At the PBEsol level, Co5Pd4Fe2Mn (space group Pmm2, no. 25) shows a magnetic moment of 1.6 μ_B/atom. At the PBE level, Ti2PbCN2 (space group P3m1) (on the lattice of Ti2NiCN2) (remark: doubtful) shows a DOS within ~0.2 eV of EF of 0.094 states/eV per atom. At the revTPSS level, Hf2LuCsO6 (space group Amm2, no. 38) (pressurized to 1.5 GPa) shows a directional harmonic mean hole mass ⟨1/mh*⟩⁻¹ of 1.614 mₑ. According to PBE, InSc7N8 (space group C2/m, no. 12) ([010] axis strained uniaxially by +0.75%) has a longest Sc–X distance (X = first-shell neighbor) of 2.288 Å and a mean transverse normal strain of -0.177 %. According to PBE, TaVSe5 (space group I4mm) (remark: doubtful) has a max. atomic spin moment ms of 1.202 μB. According to LDA (VWN), YLaNa2O4 (space group C2/m, no. 12) ([100] axis strained uniaxially by -3%) has a directional harmonic mean hole mass ⟨1/mh*⟩⁻¹ of 1.443 mₑ. At the TPSS level, tetragonal perovskite lead(II) titanate ((001)-plane biaxial strain: -1.2%) shows a V/N of 12 Å^3/atom. In the lab, unstrained PbTiO3 (P4mm) shows a volume of 12.68 Å³/atom (298 K, diffraction). At the PBEsol level, SnAlZn3Ag3 (space group Pm, no. 6) (lattice fixed to that of Ag3Zn3InSn) (remark: doubtful) shows a DOS within ~0.2 eV of EF of 0.314 states/eV per atom.